## Sb1 Se2 Te2 V1, two-dimensional structure
HSE results
computed band gap: 0.00 eV

## tetragonal S3 W1 [P4/ncc], two-dimensional structure, 1-layer slab
GGA-PBE results
computed band gap: 1.14 eV

## monoclinic Te [C2]
HSE results
computed band gap: 0.60 eV
measured: Te (hexagonal, P3121): band gap 0.33 eV

## WSSe [R3m]
PBE0@PBE results
computed band gap: 1.89 eV
measured: WSSe (R3m): optical gap 1.77 eV (film, 1 layer, 295 K, micro-photoluminescence peak)

## cubic F1 K1 [Fm-3m], (001) facet, thickness t = 21.2 Å
GGA-PBE results
computed band gap: 5.03 eV
measured: bulk F1 K1 (rocksalt, Fm-3m): band gap 10.7 eV

## monoclinic Se1 Sn2 Te1 [C2/m], two-dimensional structure, 2-layer stack
HSE06@PBE results
computed band gap: 1.04 eV

## rhombohedral Cd1 Hg1 S1 Se1 [R3m], (11-20) facet, thickness t = 6.5 Å
HSE results
computed band gap: 1.99 eV

## wurtzite BeSe, (11-20) facet, thickness t = 14.6 Å
HSE03 results
computed band gap: 3.80 eV
measured: bulk BeSe (F-43m): band gap 4.0 eV